DFT results

We ran GGA-PBEsol on tetragonal Zr4PdNi (space group I422) and found that its E_form is -0.4 eV per atom.

When CoIn8 (space group P-62m) is calculated with PET-OMat-S (machine-learned potential), the E_form is 0.1 eV per atom.

When trigonal CsYMnCl6 (space group P-31c) is calculated with HSE06, the E_form is -2.2 eV per atom.

We ran optPBE-vdW on TlAgMnSnBr6 (space group R3) and found that its E_form is -0.9 eV per atom.

When tetragonal Nb7Sn (space group I4/mmm) is calculated with r²SCAN, the E_form is -0.1 eV per atom.

We ran PET-OMat-S (machine-learned potential) on monoclinic Pb4PSbBr2 (space group P2/m) and found that its E_form is -0.4 eV per atom.

We ran LDA on LiNbO3-type MgTiO3 (space group R3c) (remark: doubtful: it includes the strain energy of another functional's geometry) and found that its E_form is -3.2 eV per atom. Experimentally, MgTiO3 (R-3) has a formation enthalpy of -1570 kJ/mol (298 K, Kubaschewski's thermochemical tables).

We ran LDA on TaRe3S5Te3 (space group Pm) (remark: doubtful: it includes the strain energy of another functional's geometry) and found that its E_form is -0.5 eV per atom.

When trigonal SnGe3C2 (space group P3m1) is calculated with LAK (remark: doubtful: it includes the strain energy of another functional's geometry), the E_form is 0.7 eV per atom.

When trigonal TiTaNb (space group P3m1) is calculated with MS1, the E_form is 0.0 eV per atom.

When CaNb2O6 (space group C2/m) is calculated with SCAN (remark: doubtful: it includes the strain energy of another functional's geometry), the E_form is -3.2 eV per atom. In the lab, CaNb2O6 (Pbcn) shows a formation enthalpy of -2664 kJ/mol (powder, 298.15 K).

We ran SG4 on monoclinic Zr2InTe4 (space group P2/m) (remark: doubtful: it includes the strain energy of another functional's geometry) and found that its E_form is -0.7 eV per atom.